{"compound": "delafossite CuCrO2", "lab value": "ordered moment 2.8 μB (for Cr, give or take 0.2, the largest moment of an elliptical helix, at 5 K, by neutron diffraction, on a single crystal)", "method": "revPBE", "spin moment of Cr [μB]": 2.38}
{"compound": "Cr5Ge3", "space_group": "I4/mcm, no. 140", "method": "rVV10", "spin moment of Cr [μB]": 1.12}
{"compound": "ZnCr2O4", "space_group": "Fd-3m", "method": "BLYP", "spin moment of Cr [μB]": 2.37}
{"compound": "tetragonal Cr5Si3", "method": "r2SCAN+rVV10", "spin moment of Cr [μB]": 2.27, "spin moment of Si [μB]": 0.01}